Computed values

## Li2NbTaO6 (space group R-3), R-3 order with 100% unlike pairs
DFT (PBEsol) results
remark: doubtful: it includes the strain energy of another functional's geometry
total-energy difference E − E(ordered R3): 0.369 meV atom⁻¹

## scandium orthoaluminate (space group #160), uniaxial strain ε = -1% along [11-20]
PET-MAD-S 1.6 (machine-learned potential) results
atomic volume: 10 Å^3/atom
experiment: unstrained ScAlO3 (Pnma): volume = 9.30 Å³/atom (293 K, diffraction)

## ordered AlTe0.5Se0.5, ultrathin sheet
DFT (PBE) results
remark: doubtful
CBM depth below vacuum: 3.6 eV

## NaH6SeO6F (space group #146)
SevenNet-0 (machine-learned potential) results
remark: without LO-TO splitting
highest phonon wavenumber at q = 0 (without LO–TO splitting): 3224 cm⁻¹

## intermetallic Fe2CoNi (space group #123), (001) plane strained biaxially by +2%
DFT (PBEsol) results
remark: doubtful
E_strain: 4.940 meV atom⁻¹

## GeSi5N8 (space group Pm), -1.5% biaxial strain in the (001) plane
HSE06@PBE results
calculated E_gap: 5.7 eV

## intermetallic SrHfMn2Ga10 (space group #47), +2.4% biaxial strain parallel to (001), zero out-of-plane strain
DFT-LDA results
mean NN distance: 2.574 Å
min. Mn–1NN distance: 2.416 Å
distance from Mn to its farthest first-shell neighbor: 2.490 Å

## yttrium aluminum nitride Y3Al5N8 (space group #35)
TPSS results
mh* (harmonic average over directions): 0.452 m_e

## ordered Mg0.5Cd0.5Te (space group #122)
HSE06@PBE results
calculated E_gap: 2.2 eV

## Co3PdB2 (space group Fmm2), -1.5% uniaxial strain along [001]
DFT (PBEsol) results
magnetization M: 0.5 Bohr magnetons per atom

## cesium lead fluoride Cs2PbF6 (space group #225), at 1 GPa
DFT (PBE) results
atomic volume: 22 Å^3/atom

## ordered Ga0.2Sc0.8N (space group #87)
PET-MAD-S 1.6 (machine-learned potential) results
remark: without LO-TO splitting
highest phonon wavenumber at q = 0 (without LO–TO splitting): 576 cm⁻¹

## ordered Ge0.875Si0.125 (space group #156), uniaxial strain ε = -1.5% along [11-20]
PET-OMAD-S (machine-learned potential) results
lowest q = 0 optical phonon frequency ν_opt (minus sign if imaginary): 48.99 cm⁻¹

## Zr2Ge2PCl (space group P4mm)
PET-MAD-S 1.6 (machine-learned potential) results
lowest q = 0 optical phonon frequency ν_opt (minus sign if imaginary): 118.5 cm⁻¹

## BST 50/50 (space group #160), (0001) plane strained biaxially by +1.5%
PW91 results
calculated Eg^dir: 2.209 eV
experiment: BaSrTi2O6 (alloy, Pm-3m): smallest direct gap = 3.96 eV (film, optical transmittance)

## Nb2CN (space group #166), uniaxial strain ε = +1.6% along [0001]
DFT (PBEsol) results
atomic volume: 11 Å^3/atom